DFT results

crystal; space group; system; method; volume [Å³ per atom]; measured
Si6Ge5C; Cm; -; GFN1-xTB (tight binding); 20.5; -
Ga4Se3S; P3m1; -3.6% biaxial strain parallel to (0001); PBE+D3(BJ); 22.5; -
TaVS5; Pm; P = 5 GPa; GGA-PBEsol; 18.0; -
RbNaPb2F6; P4/mmm; -; LDA; 18.9; -
PbZnTe2; P-6m2; -; PBE+D3(BJ); 36.3; -
SrMn2O4; C2/c; uniaxially strained by +0.5% along [100]; PET-OMat-S (machine-learned potential); 13.3; -
HfZr3Se8; P-3m1; -; LDA; 23.4; -
wurtzite SiGe; P63mc; -; r²SCAN; 21.5; -
3C-GaP; -; -; GGA-PBE; 21.3; volume 20.24 Å³/atom (diffraction)
In4AlN5; R3m; -; PET-MAD-S 1.6 (machine-learned potential); 14.5; -
In2NP; P3m1; -; PET-MAD-S 1.6+D3(BJ) (machine-learned potential); 20.0; -
Ba4HfZrPb2O12; P4/mmm; -; SevenNet-0 (machine-learned potential); 15.7; -
FeCoPt2; R3m; -; EAM (force field); 13.1; -
Ga3AlAs4; Amm2; P = 4 GPa; GFN1-xTB (tight binding); 22.1; -
L10 MnGa; -; -; GGA-PBEsol; 12.8; -
SnC3; P-4m2; -; TPSS; 10.5; -